Computed values

PbLi2GeCl6 [R3, No. 146], neutral Ge on the Cl site (site 2 of 2), 40-atom host supercell by HSE06 => calculated largest energy gap near the Fermi level 1.596 eV, calculated gap between the highest occupied and lowest unoccupied levels 1.594 eV, total spin moment per cell 1 μB, highest spin magnetic moment among all atomic sites 0.288 μB
InSc3Y2N6 [P4mm, No. 99], Al substitutional on In, 1 out of 4 by r2SCAN+SOC => calculated largest energy gap near the Fermi level 0.567 eV, calculated gap between the highest occupied and lowest unoccupied levels 0.567 eV
Cs2GeSe3 [C2/m, No. 12], neutral Se vacancy (site 3 of 3), 36-atom host supercell by r2SCAN => calculated largest energy gap near the Fermi level 1.681 eV, calculated gap between the highest occupied and lowest unoccupied levels 1.681 eV
KInSbH [R3m] by DD-r2SCANH => calculated largest energy gap near the Fermi level 1.781 eV, calculated gap between the highest occupied and lowest unoccupied levels 1.781 eV
ZnRb2Po2 [Ibam, No. 72] by HSE06 => calculated largest energy gap near the Fermi level 1.967 eV, calculated gap between the highest occupied and lowest unoccupied levels 1.967 eV
ZnHgTe2 [P1, No. 1], Cd substitutional on Zn (site 1 of 3), 1 out of 6 by DD-r2SCANH => calculated largest energy gap near the Fermi level 0.873 eV, calculated gap between the highest occupied and lowest unoccupied levels 0.873 eV
La3MnGaS7 [P63] by r2SCAN (remark: not the ground state) => calculated largest energy gap near the Fermi level 1.461 eV, calculated gap between the highest occupied and lowest unoccupied levels 1.461 eV
ε-InSe, B substitutional on Se (site 2 of 2), 1 out of 16 by HSE06+D3(BJ) => calculated largest energy gap near the Fermi level 0.682 eV, calculated gap between the highest occupied and lowest unoccupied levels 0.000 eV, total spin moment per cell 1 μB, highest spin magnetic moment among all atomic sites 0.244 μB; vs measured: undoped InSe (P-6m2): band gap = 1.31 eV (4 K, near-band-edge photoluminescence peak)
In2SrBa2As4 [P-1, No. 2], Sb substitutional on As (3-fold site), 1 out of 16 by DD-PBE0 => calculated largest energy gap near the Fermi level 0.595 eV, calculated gap between the highest occupied and lowest unoccupied levels 0.595 eV
Sb2SSeTe, Sn substitutional on Sb (site 4 of 6) in a sheet, 1 out of 18 by HSE06 (remark: doubtful: the cells may differ in a second way, such as a distortion that only some of them made, so their differences needn't come from the stated change) => calculated largest energy gap near the Fermi level 0.503 eV
Zn2Sr2P3 [P-1, No. 2], As substitutional on P (4-fold site), 1 out of 12 by HSE06 => calculated largest energy gap near the Fermi level 0.875 eV, calculated gap between the highest occupied and lowest unoccupied levels 0.875 eV
Al2Ru [Fddd, No. 70], P substitutional on Al, 1 out of 32 by LDA => calculated largest energy gap near the Fermi level 0.336 eV, calculated gap between the highest occupied and lowest unoccupied levels 0.000 eV; vs measured: undoped Al2Ru (Fddd): band gap = 0.3 eV (polycrystal, 95% dense, Arrhenius fit of resistivity above 500 K)
Al2CuAsSe2 [I-4m2, No. 119] by HSE06 => calculated largest energy gap near the Fermi level 1.835 eV, calculated gap between the highest occupied and lowest unoccupied levels 1.835 eV
CoAsO4 [Imma, No. 74], Ge substitutional on As, 1 out of 4 by r2SCAN+rVV10 => calculated largest energy gap near the Fermi level 1.682 eV, calculated gap between the highest occupied and lowest unoccupied levels 0.000 eV
MgZn5O6 [P-4m2], Ga substituting for Zn (site 1 of 3), 1 in 20 by r2SCAN => calculated largest energy gap near the Fermi level 1.252 eV, calculated gap between the highest occupied and lowest unoccupied levels 0.000 eV
ZrHg3S2Cl6 [P2_1/c, No. 14] by CAM-B3LYP => calculated largest energy gap near the Fermi level 7.046 eV, calculated gap between the highest occupied and lowest unoccupied levels 7.046 eV
ScIn6AlN8 [C2/m], neutral N vacancy (site 3 of 4), 32-atom cell by HSE06 => calculated largest energy gap near the Fermi level 1.242 eV, calculated gap between the highest occupied and lowest unoccupied levels 0.000 eV
KAg2PSe4 [I-42m], Sb substituting for P, 1 in 4 by DSH => calculated largest energy gap near the Fermi level 1.631 eV, calculated gap between the highest occupied and lowest unoccupied levels 1.631 eV
Zn2HgPbTe4 [Pmm2, No. 25], neutral Te self-interstitial, 32-atom host supercell by HISS => calculated largest energy gap near the Fermi level 1.675 eV, calculated gap between the highest occupied and lowest unoccupied levels 1.675 eV
Ga6AlAs7 [R3], neutral As vacancy (site 1 of 3), 42-atom cell by HSE06 (remark: doubtful) => calculated largest energy gap near the Fermi level 0.954 eV, total spin moment per cell 0.500 μB, highest spin magnetic moment among all atomic sites 0.049 μB
UCu2P2O10 [C2/m] by HSE06 (remark: doubtful) => calculated largest energy gap near the Fermi level 3.823 eV
InK2CsCl6 [R3, No. 146], neutral In self-interstitial, 40-atom host supercell by HSE06 => calculated largest energy gap near the Fermi level 1.855 eV, calculated gap between the highest occupied and lowest unoccupied levels 1.113 eV, total spin moment per cell 1 μB, highest spin magnetic moment among all atomic sites 0.379 μB
Pb7S2Se2Te3 [P-1, No. 2], Sn substitutional on Pb (next to 2 S and 4 Se), 1 out of 14 by r2SCAN => calculated largest energy gap near the Fermi level 0.834 eV, calculated gap between the highest occupied and lowest unoccupied levels 0.834 eV
Ba2SrHf2O7 [I4/mmm], La substituting for Ba, 1 in 4 by HSE06 (remark: doubtful) => calculated largest energy gap near the Fermi level 4.304 eV, total spin moment per cell 0.002 μB, highest spin magnetic moment among all atomic sites 0.031 μB
HfIn2SiO7 [Cm, No. 8], Pb substitutional on In, 1 out of 6 by HSE06 => calculated largest energy gap near the Fermi level 1.981 eV, calculated gap between the highest occupied and lowest unoccupied levels 1.137 eV, total spin moment per cell 1 μB, highest spin magnetic moment among all atomic sites 0.256 μB
Zn2Cu2Sr3Sb4 [P-3m1, No. 164], Li substitutional on Zn, 1 out of 6 by HSE06 => calculated largest energy gap near the Fermi level 0.449 eV, calculated gap between the highest occupied and lowest unoccupied levels 0.000 eV
TiZrAl4O10 [Amm2, No. 38], neutral Al vacancy (site 2 of 2), 48-atom host supercell by optB88-vdW (remark: doubtful) => calculated largest energy gap near the Fermi level 2.227 eV
CrPS4 [C2/m, No. 12], As substitutional on P, 1 out of 6 by DD-RSH-CAM => calculated largest energy gap near the Fermi level 2.202 eV, calculated gap between the highest occupied and lowest unoccupied levels 2.202 eV, total spin moment per cell 18 μB, highest spin magnetic moment among all atomic sites 3.017 μB; vs measured: undoped CrPS4 (C2/m): optical gap = 1.4 eV (optical absorption edge)
AlGa3As4 [P3m1, No. 156] by HSE06@PBE => calculated largest energy gap near the Fermi level 1.385 eV, calculated gap between the highest occupied and lowest unoccupied levels 1.385 eV; vs measured: Ga0.75Al0.25As (alloy, F-43m): band gap = 1.81 eV (film, 300 K, direct, reflectivity)
InGa7P8 [I-4m2] by HSE06 => calculated largest energy gap near the Fermi level 2.208 eV, calculated gap between the highest occupied and lowest unoccupied levels 2.208 eV
Ti2LaKO6 [Imm2, No. 44], Zr substitutional on La, 1 out of 4 by r2SCAN+D3(BJ) => calculated largest energy gap near the Fermi level 2.635 eV, calculated gap between the highest occupied and lowest unoccupied levels 0.000 eV
MgLiH3 [R-3, No. 148] by HSE06 => calculated largest energy gap near the Fermi level 4.986 eV, calculated gap between the highest occupied and lowest unoccupied levels 4.986 eV